First-principles data

1. orthorhombic Cd2BaAs2 (Pnma, #62): DFT (PBE) volume per atom 28.0 A^3/atom
2. β-zirconium monosilicide (Cmcm, #63): DFT (r2SCAN) volume per atom 17.6 A^3/atom [experiment: volume 17.49 Å³/atom (diffraction)]
3. rhombohedral nickel disulfide (R-3m, #166): DFT (r2SCAN) volume per atom 16.5 A^3/atom [experiment: NiS2 (Pa-3): volume 15.32 Å³/atom (295 K, diffraction)]
4. tetragonal Mn2WB2 (P4_2/mnm, #136): DFT (r2SCAN) volume per atom 9.9 A^3/atom
5. cubic SnHfBa2O6 (Fm-3m, #225): r2SCANh volume per atom 14.2 A^3/atom
6. rhombohedral InAsF6 (R-3, #148): DFT (r2SCAN) volume per atom 15.1 A^3/atom
7. tetragonal Mn6Li5N6 (I4/mmm, #139): DFT (r2SCAN) volume per atom 11.5 A^3/atom
8. Ni5V2O10 (C2/m): r2SCAN+rVV10 volume per atom 9.7 A^3/atom
9. tetragonal barium hydride (P4/nmm, #129): r2SCAN+rVV10 volume per atom 18.4 A^3/atom [experiment: BaH2 (Pnma): volume 18.54 Å³/atom (diffraction)]
10. trigonal LaLi3Sb2 (P-3m1, #164), without spin polarization: r2SCAN+rVV10 volume per atom 22.9 A^3/atom
11. orthorhombic AuCs2BrF8 (Immm, #71): r2SCAN+rVV10 volume per atom 18.2 A^3/atom
12. rhombohedral Zr6La6SrF44 (R3, #146): PBE0 volume per atom 19.8 A^3/atom
13. CuFeCl4 (P-42c): DFT (PBE) volume per atom 27.2 A^3/atom
14. La3V4O12 (Pmmm), no spin: DFT (PBE) volume per atom 11.9 A^3/atom
15. hexagonal CuKSe (P6_3/mmc, #194): DFT (r2SCAN) volume per atom 24.1 A^3/atom
16. orthorhombic Ni2Lu2Ge (Immm, #71): DFT (r2SCAN) volume per atom 17.1 A^3/atom